InSrON (space group Pca2₁); HSE; volume 18.1 Å³/atom
La2Zr2O7 (space group Fd-3m); r2SCANh; volume 14.3 Å³/atom [experiment: volume 14.26 Å³/atom (diffraction)]
Nb6RhPd (space group P4/mmm); r²SCAN; volume 16.9 Å³/atom
TiZr₃O₈ (space group Fmm2); HSE; volume 11.0 Å³/atom
SrCaO₄ (space group C2/m); r2SCANh; volume 12.9 Å³/atom
Mn₂HgCuO₆ (space group P1); r2SCAN+U; volume 10.7 Å³/atom
CaSn2O5 (space group Pbam); HSE; volume 13.3 Å³/atom
TaTmGe (space group P4/nmm); r²SCAN; volume 20.4 Å³/atom